{"formula": "Se4 Sn1 Zr1", "case": "sheet, +1% biaxial strain in its plane", "xc": "LDA (VWN)+SOC", "density of states within about 0.2 eV of the Fermi energy [states/eV per atom]": 0.253}
{"formula": "CdP2", "sg": "Pna21", "case": "at 2 GPa", "xc": "MACE-MPA-0 (machine-learned potential)", "V/N [Å^3/atom]": 22.9, "experimental value": "CdP2 (Pna21) at ambient pressure: volume = 23.07 Å³/atom (diffraction)"}
{"formula": "Ag3 La1 Si2 Zn1", "sg": "#38", "xc": "DFT-PBEsol", "mass per unit volume [g/cc]": 7.688, "average nearest-neighbor distance ⟨dNN⟩ [Å]": 2.586, "a [Å]": 4.172, "cell length b [Å]": 4.221, "unit-cell edge length c [Å]": 14.33, "mean distance between the zinc site and the 2 closest atoms [Å]": 2.567}
{"formula": "ordered CsAuSe0.5S2.5", "sg": "#5", "xc": "OFR2", "V/N [Å^3/atom]": 28.6}